Computed values

Within r2SCAN+U, the (011) face of SrCuO₄ (space group P-1) is found to have an ionisation energy of 5.42 eV.
The (100) face of Ru₃Ba₂O₈ (space group C2/m) was studied in r²SCAN, where its ionisation energy equals 1.39 eV.
The (001) face of Ti₂Ba₃O₇ (space group I4/mmm) was studied in r²SCAN, where its ionisation energy equals 3.36 eV.
Within r2SCAN+rVV10, the (11-20) face of ZrY₃O₆ (space group R-3) is found to have an ionisation energy of 3.14 eV.
The (001) face of GeSiSe₃ (space group C2/m) was studied in r2SCAN+rVV10, where its ionisation energy equals 5.20 eV.
Within r2SCAN+rVV10, the (010) face of Mo₂YSbO₉ (space group C2/c) is found to have an ionisation energy of 6.58 eV.
The (110) surface of CoSb2O4 (space group P42/mbc) was studied in r²SCAN, where its ionisation energy equals 4.92 eV.
Within r²SCAN, the (100) face of CaSrGe (space group Pnma) is found to have an ionisation energy of 2.24 eV.
The (001) face of KSH (space group P2₁/m) was studied in r²SCAN, where its ionisation energy equals 4.78 eV.
Within r²SCAN, the (110) face of SnMnTl₂Se₄ (space group I-42m) is found to have an ionisation energy of 4.86 eV.
The (10-10) face of In₆Si₂O₇ (space group P-3) was studied in r²SCAN, where its ionisation energy equals 4.44 eV.
Within r²SCAN, the (10-14) face of calcite-type VBO₃ is found to have an ionisation energy of 5.26 eV.
Within r²SCAN, the (10-2) face of Ta₃NdO₉ (space group P2₁/m) (remark: 4f levels left out) is found to have an ionisation energy of 6.98 eV.
Within r²SCAN, the (110) face of HfCs₂O₃ (space group Cmcm) is found to have an ionisation energy of 3.23 eV.
The (102) face of InCd₂AgS₄ (space group I-42m) was studied in r2SCAN+rVV10, where its ionisation energy equals 6.00 eV.
Within r²SCAN, the (100) face of AgPN₂ (space group I-42d) is found to have an ionisation energy of 5.48 eV.
Within r2SCAN+rVV10, the (0001) face of rhombohedral As₂Te₃ is found to have an ionisation energy of 4.98 eV.
Within r²SCAN, the (110) surface of CuMnGaS3 (space group I-42d) is found to have an ionisation energy of 5.64 eV.
The (0001) face of beta-GaS was studied in r2SCAN+rVV10, where its ionisation energy equals 6.18 eV. Measurements on GaS (P63/mmc) find an ionisation energy of 6.5 eV (ultraviolet photoemission in ultrahigh vacuum).
Within r2SCAN+rVV10, the (100) face of Al₂HgS₄ (space group I-4) is found to have an ionisation energy of 6.69 eV.
The (0001) surface of Sc2GeTe4 (space group R-3m) was studied in r²SCAN, where its ionisation energy equals 5.67 eV.
Within r2SCAN+rVV10, the (010) face of ZnSiAsP (space group Cc) is found to have an ionisation energy of 5.59 eV.
Within r²SCAN, the (100) face of SnSrGeO₅ (space group C2/c) is found to have an ionisation energy of 6.54 eV.
Within r2SCAN+rVV10, the (0001) surface of Al6C3N2 (space group R-3m) is found to have an ionisation energy of 4.83 eV.